Computed values

vdW-DF3-opt1 gives LaZnGa3 in I4mm, tetragonal a formation energy of -0.55 eV/atom.

N12 predicts that TiSiC2 in P3m1, trigonal (at p = 12 GPa) has a volume of 10.4 Å³/atom.

hybrid DFT (HSE06) predicts that Ni2CuMg3 in P-3m1 has a density of states within about 0.2 eV of the Fermi level of 0.366 states/eV per atom.

hybrid DFT (HSE06) gives Cs2Na2TiTe4 in C222 a calculated smallest direct gap of 2.294 eV.

DFT (PBEsol) predicts that Ba2BiSbO6 in R-3, rhombohedral has a formation energy of -2.17 eV/atom.

DFT (r2SCAN) predicts that Ge2N2O in Cmc21, orthorhombic (under uniaxial strain of +3% in the [010] direction, other dimensions fixed) has a static dielectric constant of 7.2.

optB88-vdW gives gamma′-trinickel aluminide in Pm-3m, cubic a density of states within about 0.4 eV of the Fermi level of 0.939 states/eV per atom, a spin polarisation near the Fermi level of -22.44 % and a largest spin moment on one atom of 0.236 μB. Experiment gives it an ordered moment of 0.075 μB (cubic Cu3Au type (L1_2), for Ni, magnetisation).

HSE06+D3(BJ) gives N2SeS2O2 in C2/c a calculated smallest direct gap of 2.576 eV.

DFT (PBEsol) predicts that Cd2Zn2S3Se in Amm2, orthorhombic has a volume of 22.6 Å³/atom.

mBEEF predicts that SrMg2P2O8 in P-3, trigonal has a formation energy of -3.07 eV/atom.

DFT (PBEsol) predicts that ordered GaP0.75Sb0.25 in Amm2, orthorhombic has a volume of 22.1 Å³/atom.

DFT (r2SCAN) predicts that AgCuAl2Te4 in I-4, tetragonal (+2% (100) biaxial strain) has a lowest optical phonon at the zone centre (negative if imaginary) of 45.69 cm⁻¹, a mean electronic relative permittivity of 8.221 and a long-wavelength refractive index (mean over directions) of 2.867.

DFT (r2SCAN) gives Co2NiPt2Cu in I4/mmm, tetragonal a density of 13.89 g/cm³, a mean distance to the nearest neighbour of 2.561 Å, a lattice constant a of 3.721 Å, a lattice constant c of 21.77 Å, a mean distance from Pt to its 12 nearest neighbours of 2.619 Å and a mean distance from Ni to its 12 nearest neighbours of 2.591 Å.

hybrid DFT (HSE06) gives LaAuInGa2 in Imm2, orthorhombic a volume of 22.2 Å³/atom.

WC predicts that NbZrGe2As2 in P4mm, tetragonal has a density of states within about 0.2 eV of the Fermi level of 0.256 states/eV per atom.

DFT (PBEsol) gives LaGa2 in Fd-3m, cubic a formation energy of -0.63 eV/atom. Experiment gives LaGa2 (P6/mmm) a formation enthalpy of -207 kJ/mol (298.15 K, liquid gallium solution calorimetry).

SevenNet-0 (machine-learned potential) predicts that La2AsSe in P4/mmm, tetragonal has an elastic constant C44 of 13.97 GPa, a Poisson's ratio (Hill average) of 0.342, a longitudinal speed of sound in a polycrystal of 4.049 km/s, a transverse speed of sound in a polycrystal of 1.983 km/s and an elastic Debye temperature of 216.3 K.

DFT (PBEsol) gives BaAuAlGe2 in I4mm, tetragonal (remark: without LO-TO splitting) a highest zone-center phonon of 285 cm-1.

DFT (PBEsol) gives RbCdYBr5Cl in P1 (+1% uniaxial strain along [001]) a volume of 36.3 Å³/atom.

PET-OMat-S (machine-learned potential) predicts that InGaSTe2 in Cc has a transverse speed of sound in a polycrystal of 1.620 km/s and an elastic Debye temperature of 166.1 K.

PET-OMat-S (machine-learned potential) gives LiTaOsSi in F-43m a bulk modulus of 201 GPa.

TM gives KLiCdO2 in P3m1, trigonal a hole mass (harmonic mean over directions) of 0.969 m_e.

DFT (PBEsol) predicts that YIrAl4Si2 in P4/mmm, tetragonal has a lowest optical phonon at the zone centre (negative if imaginary) of 43.92 cm⁻¹.

rVV10 predicts that Ti3PtS4Se2Te2 in P1, triclinic has a density of 5.388 g/cm³, a mean distance to the nearest neighbour of 2.469 Å, a lattice constant a of 6.191 Å, a lattice constant b of 7.101 Å, a lattice constant c of 7.123 Å and a mean distance from the Ti site to its 6 nearest neighbours of 2.574 Å.